Within r²SCAN, the ZnRh2B (110) surface in Cmcm (8.4 Å film) is found to have a γ_surf of 2.17 J/m2.
A neutral As vacancy (site 6 of 7) in InGa6As7 in R3m (42-atom cell) was studied in GGA-PBEsol (remark: doubtful: it relaxed to a cell whose proportions differ from the given one's by over 8%), where its computed E_LUMO − E_HOMO equals 0.000 eV.
A neutral vanadium vacancy (site 5 of 9) in V9S8 in P1 (34-atom cell) was studied in r²SCAN (remark: doubtful: the average over energy may be far from the value at the Fermi level itself, and can even change the other way), where its electronic density of states near the Fermi level (within about 0.4 eV) equals 0.627 states/eV per atom.
Within r²SCAN, the (311) surface of Ni3Si in Pm-3m (7.3 Å film) is found to have a nearest-neighbor distance averaged over all atoms of 2.322 Å, a separation of the film's two opposite outermost atomic planes of 6.138 Å and a shortest interatomic contact of 2.263 Å.
Within r2SCAN+rVV10, Hg replacing In (6-fold site) in Ga2In2S3Te in Pm (1 in 8) (remark: doubtful: it relaxed to a cell whose proportions differ from the given one's by over 8%) is found to have a computed largest energy gap near the Fermi level of 0.724 eV and a computed E_LUMO − E_HOMO of 0.000 eV.
Within GGA-PBEsol, Ni3Ta in Pm-3n is found to have an electronic density of states near the Fermi level (within about 0.4 eV) of 0.875 states/eV per atom.
Within mBEEF, the (10-10) surface of HfV2B6 in P6/mmm (18.2 Å film) is found to have a computed band-gap energy of 0.00 eV.
A neutral Al-on-As antisite in Al3P2As in P-4m2 (48-atom cell) was studied in mTASK, where its computed E_LUMO − E_HOMO equals 0.000 eV.
A (101) surface slab of Ru5TaSi4 (about 9 Å thick (on the ordered crystal's own axes), with Co for the outermost Ru) was studied in HSE, where its electronic density of states near the Fermi level (within about 0.2 eV) equals 0.200 states/eV per atom, its spin polarisation of the electronic states near the Fermi level equals 10.58 % and its largest atomic spin magnetic moment equals 1.547 μ_B.
Within r²SCAN, InAl2Co3Ir3Hf3 in Imm2 is found to have an electronic density of states near the Fermi level (within about 0.4 eV) of 0.269 states/eV per atom, a spin polarisation of the electronic states near the Fermi level of 83.62 %, an arithmetic mean of the Voigt and Reuss shear moduli of 87.45 GPa, a Young's modulus E in the Hill approximation of 227.6 GPa, a largest atomic spin magnetic moment of 1.319 μ_B and a mixing energy relative to HfIrCoAl and HfIrCoIn in the F-43m structure of 3.309 meV/atom.
Within SCAN, As substituting for Al in B2 CoAl in Pm-3m (25% As) is found to have an electronic density of states near the Fermi level (within about 0.4 eV) of 0.268 states/eV per atom, a spin polarisation of the electronic states near the Fermi level of 41.76 %, a total spin magnetic moment of the cell of 2.646 μ_B and a largest atomic spin magnetic moment of 0.750 μ_B.
Within r²SCAN, V4GeSiN2 in P-6m2 is found to have a formation enthalpy of -0.81 eV atom⁻¹.
Within HSE12s, Zr2NiAl8 in P4/mmm is found to have an electronic density of states near the Fermi level (within about 0.4 eV) of 0.319 states/eV per atom.
Bi replacing Te in InCuTe2 in I-42d (12.5% Bi) was studied in r²SCAN, where its lattice constant a equals 6.227 Å, its lattice constant c equals 12.60 Å, its average bond length at the dopant site (4 nearest neighbors) equals 2.747 Å and its relative change in volume per atom equals 0.699 %.
the SnInCu2 (001) surface in Pmmn (14.3 Å film) was studied in r²SCAN, where its γ_surf equals 0.90 J/m2.
Hf substituting for V in LaVO4 in P21/c (1 in 4) was studied in PBEsol+SOC, where its total spin magnetic moment of the cell equals 0.997 μ_B, its largest atomic spin magnetic moment equals 0.497 μ_B and its largest orbital moment magnitude on any atom equals 0.002 μ_B.
A 2D slab of GaInSeTe was studied in HSE (remark: doubtful), where its VBM depth below vacuum equals 5.41 eV.
Heusler GaCu2Sc in Fm-3m was studied in HISS, where its electronic density of states near the Fermi level (within about 0.2 eV) equals 0.237 states/eV per atom and its Fermi velocity averaged over the Fermi surface equals 7.927 10⁵ m/s.
Lu replacing Ir in IrNb3 in Pm-3n (6.25% Lu) was studied in r²SCAN, where its lattice constant a equals 5.163 Å, its average bond length at the dopant site (12 nearest neighbors) equals 2.959 Å and its relative change in volume per atom equals 0.804 %.
Within optB88-vdW, a neutral H interstitial in Pb4Cd3SeTe6 in P-1 (28-atom cell) is found to have a computed E_LUMO − E_HOMO of 0.000 eV.
Within HSE06+D3(BJ), a 2D slab of BiSbSeTe2 in Cm (1 layer) is found to have a computed band-gap energy of 1.08 eV.
the AuScBaTe3 (001) surface in P2_1/m (9.6 Å film) was studied in PET-OMAD-S (machine-learned potential), where its γ_surf equals 0.28 J/m2.
Within HSE, the HgCd3S2Te2 (11-20) surface in P3m1 (6.5 Å film) is found to have a VBM depth below vacuum of 5.99 eV.
NbV2W9 in Immm was studied in GGA-PBEsol, where its transverse sound velocity v_t of the polycrystalline aggregate equals 2.792 km s⁻¹ and its elastic Debye temperature θ_D equals 373.9 K.
Within PET-OMat-S (machine-learned potential), Ta replacing Si (site 3 of 4) in HfSi2C3 in P3m1 (1 in 16) is found to have a ΔE_sub of 1.03 eV.
Within r²SCAN, the (001) surface of MgY2F8 in C2/m (4.3 Å film) is found to have a VBM depth below vacuum of 9.78 eV.
Within PET-OMat-S (machine-learned potential), Zr substituting for Sr in β-SrSi2 in I41/amd (1 in 10) is found to have a ΔE_sub of 0.99 eV.
ZrS in P4/nmm was studied in GGA-PBEsol, where its cell volume per atom equals 17.3 Å³ per atom. As measured, it has a volume of 19.88 Å³/atom (diffraction).
Within HISS, the (010) surface of ScNb2B4 in Immm (8.4 Å film) is found to have an electronic density of states near the Fermi level (within about 0.2 eV) of 0.426 states/eV per atom.
Within PBEsol0+SOC, SnNbTaO6 in C2 is found to have a cell volume per atom of 12.6 Å³ per atom.
Within GGA-PBEsol, Sb substituting for N (site 5 of 5) in In4GaN5 in R3m (1 in 15) is found to have a ΔE_sub of 3.56 eV.
Within HSE, AlIn2As2Sb in Cm is found to have a computed smallest direct gap of 0.741 eV and a hole conductivity effective mass (directional harmonic mean) of 0.129 m_e.